crystal & symmetry & system & method & remark & result & experiment \\
\hline
NiSeO3·2H2O & P2_1/c, #14 & - & r2SCAN+U & - & cell volume per atom 9.5 Å^3/atom & volume 9.51 Å³/atom (diffraction) \\
Nb5Mo4Au & P4/mmm, #123 & - & r2SCAN meta-GGA & - & minimum niobium–molybdenum bond distance d_min 2.73 angstrom; minimum niobium–gold bond distance d_min 2.88 angstrom & - \\
Au2ZnAl6 & Immm, #71 & - & r2SCAN meta-GGA & - & cell volume per atom 17.8 Å^3/atom & - \\
Sr3Rh3P2 & Pnma, #62 & - & r2SCAN meta-GGA & - & number of 4d electrons per rhodium atom in filled states 8.7; occupied Rh 4d band centre relative to EF -2.43 eV; number of 3p electrons per phosphorus atom in filled states 3.9; occupied P 3p band centre relative to EF -4.07 eV & - \\
CaLa3Zn2 & P4/mmm, #123 & - & r2SCAN meta-GGA & metallic, and in good metals electrons carry most of the heat & Pugh ratio (K/G) 1.58; speed of sound (longitudinal) 3.29 km s⁻¹; transverse elastic wave velocity vt 1.93 km s⁻¹; average speed of sound 2.14 km s⁻¹; Debye temperature θD 202 K; κph,min 0.40 W/mK & - \\
CaInAlS4 & Cmcm, #63 & - & r2SCAN meta-GGA & - & minimum aluminum–sulfur bond distance d_min 2.24 angstrom; minimum indium–sulfur bond distance d_min 2.45 angstrom; minimum calcium–sulfur bond distance d_min 2.81 angstrom & - \\
CsLiPbBr4 & P2_1/m, #11 & - & r2SCAN shifted to the HSE06 gap + spin-orbit coupling & - & index of refraction along b at a wavelength of 589 nm 2.00; refractive index at 589 nm nearly normal to the bc plane 2.05; index of refraction at 589 nm for light polarized 6° from the c-axis 2.12 & - \\
CaAuZn2 & Cmcm, #63 & - & r2SCAN meta-GGA & - & density of states at the Fermi energy including spin-orbit interaction 0.47 per eV per atom & - \\
Li2YBiTe4 & P2/m, #10 & - & r2SCAN shifted to the HSE06 gap + spin-orbit coupling & - & index of refraction along b at a wavelength of 589 nm 4.18; n(589 nm) at 9° from the a axis 4.20; refractive index at 589 nm nearly normal to the ab plane 4.79 & - \\
Ag5Au6Al & Cmmm, #65 & - & r2SCAN meta-GGA & - & L* 90; CIE 1976 a* coordinate 1; b* value 21; chroma C* 21 & - \\
Na2Cd2Se2S & C2/m, #12 & - & r2SCAN+rVV10 shifted to the HSE06 gap & - & n(589 nm) at 22° from the a axis 2.41; index of refraction along b at a wavelength of 589 nm 2.43; index of refraction at 589 nm for light polarized 47° from the c-axis 2.51 & - \\
Cs2Ga2Sb2O7 & P-3m1 & 121Sb Mössbauer spectrum & r2SCAN meta-GGA & - & chemical isomer shift of antimony with respect to InSb -1.19 mm/s; Sb quadrupole interaction eQV_zz 14.23 mm/s; antimony electric field gradient (Vzz) -32.5 ×10²¹ V/m²; EFG asymmetry (Sb) 0.00 & - \\